Calculated properties

| formula | symmetry | theory | remark | cell volume per atom [Å3/atom] | observed |
|---|---|---|---|---|---|
| IO2F | Cc | HSE06+D3(BJ) | doubtful: it relaxed to a cell whose proportions differ from the given one's by over 8% | 15.6 | - |
| Y2CuAgSn | Amm2, No. 38 | PET-OMAD-S (machine-learned potential) | - | 21.6 | - |
| BaSnO3 | Cmcm, No. 63 | rigid-ion Morse (force field) | - | 14.4 | BaSnO3 (Pm-3m): volume 13.87 Å³/atom (diffraction) |
| rhombohedral InSe | - | rVV10 | - | 30.8 | - |
| Au2HgSnS3Te | Cm, No. 8 | PET-MAD-S 1.6 (machine-learned potential) | - | 26.8 | - |
| Sc8Zr2MgZn | I4/mmm, No. 139 | r2SCAN+SOC | - | 23.2 | - |
| Ti4GaN2S | P-6m2, No. 187 | DFT-PBEsol | - | 12.2 | - |
| Ta4C2PS | P-6m2, No. 187 | DFT-PBEsol | - | 13.3 | - |